| crystal | space group | case | theory | remark | result | measured |
|---|---|---|---|---|---|---|
| Sc2Ni6B (scandium nickel boride) | Fm-3m, #225 | - | DFT-r2SCAN | - | density of states within about 0.2 eV of the Fermi level 0.692 states/eV per atom | - |
| hafnium germanate | C2/m, #12 | - | SevenNet-0+D3(BJ) (machine-learned potential) | - | bulk modulus 146 GPa | HfGeO4 (I41/a): bulk modulus = 242 GPa (high-pressure angle-dispersive powder X-ray diffraction) |
| Ga5P2BiSb2 | R3m | - | DFT-r2SCAN | - | calculated band gap 0.00 eV | - |
| Co-Ni-Cu compound Co7Ni2Cu | P3m1, #156 | -3.6% uniaxial strain along [0001] | DFT-r2SCAN | - | mean transverse strain 0.885 % | - |
| Al4Co4NbTi2W | Cm, #8 | - | vdW-DF-C09 | doubtful: it includes the strain energy of another functional's geometry | energy of formation -0.31 eV per atom | - |
| barium cuprate | Cmmm, #65 | +1.6% uniaxial strain along [010] | WC | - | energy relative to the unstrained cell 2.661 meV/atom; uniaxial stress, positive in tension 3.496 GPa | - |
| krypton(II) fluoride | P4_2/mnm, #136 | at 4 GPa | rVV10 | - | volume 17.2 Å³ per atom | - |
| TiCo4Cu | F-43m | - | r2SCAN-L | doubtful | volume 12.0 Å³ per atom | - |